Computed values

| formula | space group | system | functional | remark | result | observed |
|---|---|---|---|---|---|---|
| scheelite-type LuVO4 | I41/a | -0.5% biaxial strain in the (110) plane | PBEsol | - | strain-induced change in total energy 0.393 meV atom⁻¹; avg. in-plane stress (+ = tension) -1.114 GPa | - |
| MgCdS2 | P4/mmm | on the lattice of MgCdSe2 | HSEsol | - | calculated band gap 1.07 eV | - |
| ordered MgSe0.5Te0.5 | P4/mmm, no. 123 | - | PET-OMat-S (machine-learned potential) | - | formation energy -0.97 eV/atom | - |
| ordered Cd0.6Zn0.4Se0.2S0.6Te0.2 | Cm, no. 8 | - | HSE06 | - | average volume per atom 25.4 A^3/atom | - |
| B3AlP3As | Amm2, no. 38 | - | HSE06 | - | average volume per atom 14.3 A^3/atom | - |
| Cd2ZnTe3 | P3m1, no. 156 | (0001)-plane biaxial strain: +0.5% | PBEsol | - | strain-induced change in total energy 0.383 meV atom⁻¹; avg. in-plane stress (+ = tension) 0.381 GPa | - |
| 2H-NbSe2 | - | [1-100]–[0001] shear strain: +4.5% | HSE06+D3(BJ) | - | calculated band gap 0.00 eV | unstrained NbSe2 (P63/mmc): band gap = 0 eV (a metal, no gap) |
| TiNi | Pnma, no. 62 | lattice parameters set to TiIr values | r2SCAN+rVV10 | - | calculated band gap 0.00 eV | unstrained TiNi (austenite, Pm-3m): band gap = 0 eV (metallic, no gap) |
| Pt5Al | P4/mmm, no. 123 | - | PET-OMAD-S (machine-learned potential) | - | Hill shear modulus 59.83 GPa; VRH Young's modulus 165.7 GPa; elastic stiffness constant C11 350.2 GPa; elastic stiffness constant C12 159.6 GPa; elastic stiffness constant C13 211.4 GPa; elastic stiffness constant C33 293.7 GPa | - |
| LiBa2CuP2 | P-6m2, no. 187 | - | PET-MAD-S 1.6+D3(BJ) (machine-learned potential) | - | K0 52 GPa | - |
| SnGeSeTe | Pmn21 | - | r2SCAN+rVV10 | - | calculated direct band gap 0.875 eV | - |
| Fe3CoNi | Cmcm | - | PET-OMat-S (machine-learned potential) | - | Hill shear modulus 51.61 GPa; VRH Young's modulus 140.3 GPa; highest Gamma-point phonon wavenumber of the calculated cell 299.5 cm⁻¹; ν_VRH 0.359; polycrystalline longitudinal elastic wave velocity vl 5.309 km s⁻¹; S-wave velocity of the polycrystalline material 2.489 km s⁻¹ | - |
| HfPdCuGa | F-43m, no. 216 | - | r2SCAN+rVV10 | - | formation energy -0.53 eV/atom | - |
| Ca2OTe | P4/nmm | - | r²SCAN | - | softest optical mode frequency at q = 0 (negative if unstable) 61.62 cm⁻¹ | - |
| BiP3S2Te4 | R3m, no. 160 | - | rVV10 | without LO-TO splitting | highest phonon wavenumber at q = 0 (without LO–TO splitting) 269 cm⁻¹ | - |
| ZrWVN2 | Cc, no. 9 | - | LAK | doubtful: it includes the strain energy of another functional's geometry | formation energy -0.85 eV/atom | - |
| K4Na2AsBi | P-6m2, no. 187 | - | WC | - | average volume per atom 35.4 A^3/atom | - |
| HfMo2Si2C5 | P3m1, no. 156 | lattice parameters set to TiMo2Si2C5 values | r²SCAN | - | mean nearest-neighbour (NN) spacing 1.930 Å; average distance from the Hf site to its 4 nearest neighbors 2.091 Å | - |
| Ca2IrRhN2 | Pmmm | - | PET-OMat-S (machine-learned potential) | - | K0 100 GPa | - |
| Pd4S | P-42_1c, no. 114 | uniaxially strained by +3.6% along [100] | HSE06 | - | calculated band gap 0.00 eV | - |
| ordered NaMg0.5Zn0.5As | P-4m2, no. 115 | - | r²SCAN | - | electron effective mass m* 0.08 m_e | - |
| YZr2N3 | I4/mmm, no. 139 | - | WC | - | mean density of states in a window of roughly ±0.2 eV centred on EF 0.265 states/eV per atom | - |
| Ca2AsCl | P4/mmm, no. 123 | - | r2SCAN0 | - | calculated band gap 1.68 eV | - |
| TaRuCoZn | F-43m, no. 216 | - | r²SCAN | without LO-TO splitting | highest phonon wavenumber at q = 0 (without LO–TO splitting) 244 cm⁻¹ | - |
| BaSrZrPdO6 | F-43m, no. 216 | - | mBEEF | doubtful | electron effective mass m* 0.38 m_e | - |
| TaNi2Cu | I4/mmm, no. 139 | - | r2SCAN-L | - | average volume per atom 12.6 A^3/atom | - |
| InGeTe2 | R-3m, no. 166 | (0001)-plane biaxial strain: +1.5% | HSE06 | without LO-TO splitting | highest phonon wavenumber at q = 0 (without LO–TO splitting) 145 cm⁻¹ | - |
| RbSr2Ca3 | P4/mmm, no. 123 | - | MS-PBEl | - | mean density of states in a window of roughly ±0.2 eV centred on EF 1.036 states/eV per atom | - |
| Ti2AlN | P6_3/mmc, no. 194 | - | r²SCAN | - | intrinsic resistivity at 300 K 18.2 μΩ cm | resistivity = 25 μΩ cm (MAX phase, 300 K, residual resistivity ratio 8.5) |
| ScPd2Au | P4/mmm, no. 123 | - | HSE06 | - | formation energy -0.98 eV/atom | - |
| LiCo2IO6 | R3, no. 146 | - | HSE06 | - | calculated direct band gap 2.513 eV | - |
| Y3ScC2Te2 | P3m1, no. 156 | lattice parameters set to Y3ScC2Se2 values | HSE06 | - | calculated band gap 0.00 eV | - |